First-principles data

formula & space group & system & method & remark & result & observed \\
\hline
half-Heusler RhHfAs & F-43m & (110)-oriented surface, 10.6 Å thick layer & PET-MAD-S 1.6 (machine-learned potential) & - & surface energy σ 1.90 J/m^2 & - \\
trigonal VMo2WS8 & P3m1 & - & PBEsol+DMFT & - & highest long-lived on-site d-electron moment in the paramagnetic (PM) phase 0.487 μB; largest instantaneous d-shell moment m_inst 1.822 μB & - \\
C15 Co2Ti & - & Cd(Ti), sublattice concentration 1/8 & LDA+SOC & - & electronic density of states near the Fermi level (within about 0.4 eV) 1.423 states/eV per atom & - \\
orthorhombic BiCu3S4 & Pmn2_1 & Sb(Bi), sublattice concentration 1/4 & GGA-PBEsol & - & substitution energy E_sub -0.04 eV & - \\
cubic NbFr2Br6 & Fm-3m & - & r²SCAN & - & electronic density of states near the Fermi level (within about 0.2 eV) 1.314 states/eV per atom & - \\
orthorhombic VCu2RbS4 & Ama2 & P(S) (next to 2 Cu and 1 V), sublattice concentration 1/16 & GGA-PBEsol & doubtful: the result may have an error that comes from the set-up or the analysis & maximum local spin moment 0.175 μB & - \\
trigonal CoCs2S2F & P-3m1 & Ba(Cs), sublattice concentration 1/8 & r²SCAN & - & a-axis lattice constant 3.774 Å; length of lattice vector c 10.95 Å; mean dopant-site bond length (CN = 3) 2.650 Å; ΔV_atom/V_atom 1.785 % & - \\
tetragonal ordered SrZr0.5Ti0.5O3 & I4/m & (100)-oriented surface, 5.6 Å thick layer & GGA-PBEsol & - & ionization energy 5.44 eV & - \\
orthorhombic Al4PtCoRu2 & Cmmm & V(Co)^0, supercell of 32 atoms & HSE & - & electronic density of states near the Fermi level (within about 0.4 eV) 0.249 states/eV per atom; electron spin polarization in an energy window around E_F -4.17 %; total spin magnetic moment of the cell 2.683 μB; maximum local spin moment 1.423 μB & - \\
tetragonal AlAs & P4_2/mnm & Sb(As), sublattice concentration 1/16 & GGA-PBEsol & - & substitution energy E_sub 0.79 eV & - \\
hexagonal AlAuV4C2 & P-6m2 & (11-20)-oriented surface, 7.2 Å thick layer & EV93 & - & WF 3.55 eV & - \\
Sr3Al2Ge2 & Immm & (010) surface, 7.2 Å film & r²SCAN & - & surface energy σ 0.92 J/m^2 & - \\
CsAuZnTe2 & C2/m & Cu substituting for Zn, 1 in 6 & r²SCAN & - & a-axis lattice constant 6.582 Å; length of lattice vector b 14.58 Å; length of lattice vector c 7.242 Å; mean dopant-site bond length (CN = 4) 2.630 Å; ΔV_atom/V_atom -1.075 % & - \\
PtIn6 & P4/mmm & - & r2SCAN+SOC & - & electronic density of states near the Fermi level (within about 0.4 eV) 0.442 states/eV per atom & - \\
Bi5Sb7 & - & (010) film, about 13 Å thick ({11-20} on the underlying hexagonal axes) & HISS & - & ionization energy 4.62 eV & - \\
cubic Ag4TeO4S & P2_13 & Au(Ag) (6-fold site), sublattice concentration 1/16 & r²SCAN & - & substitution energy E_sub 0.37 eV & - \\
hexagonal Au2Nb & P6/mmm & Ti(Au), sublattice concentration 1/18 & GGA-PBEsol & doubtful & total spin magnetic moment of the cell 1.071 μB & - \\
InAlNSb & P3m1 & (11-20) surface, 5.8 Å film & HSE & - & computed band gap 0.46 eV & - \\
rhombohedral BN & - & H(i)^0, supercell of 50 atoms & DD-r2SCANH & - & computed width of the largest electronic gap close to E_F 4.304 eV; computed energy gap between occupied and unoccupied states 1.498 eV; total spin magnetic moment of the cell 1 μB; maximum local spin moment 0.050 μB & undoped BN (3-layer polytype, R3m): optical gap = 5.95 eV (8 K, micro-photoluminescence) \\
orthorhombic Co4Er4BC3 & Fmmm & - & GGA-PBEsol & - & mean atomic volume 14.6 Å^3/atom & - \\
orthorhombic AlZr4N2 & Cmcm & Cl(N), sublattice concentration 1/8 & MACE-MPA-0 (machine-learned potential) & - & substitution energy E_sub 2.65 eV & - \\
cubic CrNaK2H6 & Fm-3m & (110)-oriented surface, 5.7 Å thick layer & GAM & - & electron affinity 2.00 eV & - \\
rhombohedral Bi4AuPd2 & R-3m & (10-11)-oriented surface, 11.8 Å thick layer & r²SCAN & - & WF 4.17 eV & - \\
trigonal PtPdSb2 & P-3m1 & Si(Sb), sublattice concentration 1/18 & mBEEF & doubtful: it includes the strain energy of another functional's geometry & substitution energy E_sub 0.06 eV & - \\
monoclinic Ag2TeO3 & P2_1/c & (001)-oriented surface, 3.6 Å thick layer & MS1 & - & computed band gap 1.89 eV & - \\
ThPo2Br2 & C2/m & (001) surface, 13.5 Å film & HSE & doubtful: this k-mesh is coarse for a metal & ionization energy 5.03 eV & - \\
trigonal HfY2N3 & P-3m1 & C(i)^0, 24-atom simulation cell, with respect to the elemental phases & MS-B86bl & doubtful: it includes the strain energy of another functional's geometry & defect formation enthalpy ΔH_f 4.10 eV & - \\
orthorhombic In4PtIrSc2 & Amm2 & V(Sc)^0 (next to 2 Pt), 24-atom simulation cell, with respect to the elemental phases & r²SCAN & - & defect formation enthalpy ΔH_f 2.39 eV & - \\
α-Sn & Fd-3m & - & r²SCAN & - & a-axis lattice constant 6.567 Å; density 5.569 g/cm3; ⟨d_NN⟩ 2.844 Å; avg. distance from Sn to its 4 NNs 2.844 Å & a = 6.46 Å (diamond, gray tin), density = 5765 kg/m³ (α-Sn, 274 K) \\
rhombohedral Bi2SnHg & R-3m & - & PET-OMat-S (machine-learned potential) & doubtful: it relaxed to a cell whose proportions differ from the given one's by over 8% & elastic tensor component C44 11.50 GPa; ν_H 0.407; v_L (polycrystal) 2.227 km/s; transverse acoustic velocity v_T in polycrystalline form 0.880 km/s; elastic Debye temperature θ_D 94.18 K & - \\
monoclinic Ni8Ir2Fe & C2/m & (001)-oriented surface, 10.9 Å thick layer & r²SCAN & - & magnetic moment per atom 1.02 μ_B/atom & - \\
SiSSe & C2/m & As substituting for S, 10% As & LDA & - & total spin magnetic moment of the cell 1 μB; maximum local spin moment 0.732 μB & - \\